Simulation summary

Calculations on C2 N2 Nb1 Ti3 (Pm) with HSE06 yield a density of states within about 0.4 eV of the Fermi level of 0.289 states/eV per atom.
With r2SCAN, we obtain for As4 Ba2 Fe2 O1 Ti2 (Fmmm) a lattice constant a of 5.664 Å, a lattice constant b of 5.667 Å and a lattice constant c of 27.08 Å.
Calculations on the (010) surface plane of Bi1 N1 Sr2 Zn1 (P2$_1$/m) (4.2 Å thick) with HSE06 yield an electron affinity of 1.85 eV.
Calculations on Mo1 Pd3 (I4/mmm) with vdW-DF3-opt2 yield a volume of 14.8 Å³ per atom.
Calculations on rubidium-site barium in F1 H2 Mg1 Rb1 (P4/mmm) (site fraction 1/8) with PBEsol yield a calculated widest gap near the Fermi level of 2.428 eV and a calculated gap between filled and empty levels of 0.000 eV.
Calculations on Ni substituting for Zn (3-fold site) in Sr2PdZn5 (P21/m) (1 in 20) with r2SCAN yield a substitution energy of 0.68 eV.
With vdW-DF3-opt2, we obtain for the (100) surface plane of Cd3 Hg2 Se1 Te4 (Imm2) (4.6 Å thick) a calculated smallest direct gap of 1.330 eV.
With r2SCAN, we obtain for the (010) surface plane of Pb5 Sn1 Te6 (C2/m) (20.4 Å thick) an ionization potential of 4.56 eV.
With optB86b-vdW, we obtain for platinum-site gallium (site 2 of 3) in Ge3 Ni1 Pt4 Sr2 (P-4m2) (with 25% gallium) a density of states within about 0.4 eV of the Fermi level of 0.684 states/eV per atom.
With HSE06, we obtain for silicon-site antimony in Fe1 Si2 (P4/mmm) (site fraction 1/36) a substitution energy of 2.84 eV.
With r2SCAN, we obtain for the (001) surface plane of Al1 Ca1 Ga1 Ir1 (C2/m) (7.1 Å thick) a density of states within about 0.2 eV of the Fermi level of 0.507 states/eV per atom.
Calculations on Sc2RuSn (P4/mmm) with r2SCAN+SOC yield a mean Fermi velocity of 5.255 10⁵ m/s.
With HSE06, we obtain for Heusler TaNi$_2$Al (remark: doubtful: it includes the strain energy of another functional's geometry) a formation energy of -0.49 eV per atom.
Calculations on a neutral magnesium-on-arsenic antisite in As3 Mg1 Rh6 Si1 (P-6m2) (33-atom host supercell) with SG4 yield a density of states within about 0.4 eV of the Fermi level of 0.459 states/eV per atom.
Calculations on the (110) surface plane of Ni3 V2 (Cmcm) (8.3 Å thick) with r2SCAN+rVV10 yield a work function of 4.02 eV.
Calculations on the (010) surface plane of Mg2 O7 Ta2 (P-1) (15.4 Å thick) with TASK yield an ionization potential of 6.92 eV.
Calculations on KH2MnPO5 (Pmn21) with PBEsol+U (remark: not the ground state) yield a mean electron effective mass of 0.46 electron masses.
With r2SCAN+D3(BJ), we obtain for Ca1 Cl2 S1 Sr1 (P2/m) a hole mass (harmonic mean over directions) of 1.159 m_e, a shear modulus (Hill average) of 12.81 GPa, a Young's modulus (Hill average) of 32.46 GPa, an energy of mixing from Ca2SCl2 and Sr2SCl2 in the R-3m structure of 8.615 meV/atom and a Poisson's ratio (Hill average) of 0.267.
With PBEsol, we obtain for the (010) surface of TiW2NbO8 (Cmm2) (6.9 Å film) a surface energy of 1.15 J/m².
Calculations on barium-site cesium in scheelite-type BaWO$_4$ (I4$_1$/a) (site fraction 1/4) with LDA (remark: doubtful: it includes the strain energy of another functional's geometry) yield a substitution energy of 5.92 eV.
Calculations on the (010) surface plane of Cu5 Pt1 Sc6 (Cmmm) (6.8 Å thick) with HSE06 yield a work function of 3.52 eV.
With PBEsol, we obtain for nickel-site iron in Al1 Cu1 Ni1 Pt1 (Pmmm) (site fraction 1/8) a density of states within about 0.4 eV of the Fermi level of 0.404 states/eV per atom, a spin polarisation near the Fermi level of -23.91 %, a net spin moment of the cell of 2.26 μB and a largest spin moment on one atom of 2.371 μB.
With OFR2, we obtain for Sn substituting for In (site 1 of 2) in Na3InP2 (P21/c) (1 in 8) a calculated widest gap near the Fermi level of 0.705 eV and a calculated gap between filled and empty levels of 0.000 eV. As measured, undoped Na3InP2 (P21/c) has a band gap of 1.37 eV (powder, UV-Vis reflectance).
With MS1, we obtain for the (11-20) surface of La2NiCuGe2 (P-6m2) (8.3 Å film) a density of states within about 0.2 eV of the Fermi level of 0.858 states/eV per atom.
Calculations on a neutral Ru interstitial in Y2RuIn3 (P63/mmc) (36-atom cell) with HSE12s yield a density of states within about 0.4 eV of the Fermi level of 0.416 states/eV per atom.
Calculations on the (110) surface plane of Ag3 Ti4 (I4/mmm) (8.1 Å thick) with r2SCAN yield a calculated band gap of 0.00 eV.
With PBEsol, we obtain for Mo substituting for Ti in tetragonal SrTiO3 (I4/mcm) (1 in 8) (remark: doubtful) a substitution energy of 3.81 eV.
Calculations on a neutral gold-on-zirconium antisite in Au2 Ru1 Zr1 (P4/mmm) (32-atom host supercell) with MVS (remark: doubtful) yield a density of states within about 0.4 eV of the Fermi level of 0.398 states/eV per atom.
Calculations on a neutral phosphorus vacancy (site 1 of 2) in ordered InP$_{0.5}$Sb$_{0.5}$ (P-3m1) (36-atom host supercell) with HSE06 yield a density of states within about 0.4 eV of the Fermi level of 0.345 states/eV per atom.
Calculations on Pt2 S5 Se3 Sn2 (Pm) with B3PW91 yield a calculated widest gap near the Fermi level of 1.745 eV and a calculated gap between filled and empty levels of 1.745 eV.
Calculations on the (10-10) surface plane of Ga1 In2 La3 (P-3m1) (9.4 Å thick) with PBEsol yield a calculated band gap of 0.00 eV.
Calculations on Cl substituting for O in Rb2BaO2 (C2/m) (1 in 14) with vdW-DF-cx (remark: doubtful) yield a net spin moment of the cell of 0.000 μB and a largest spin moment on one atom of 0.000 μB.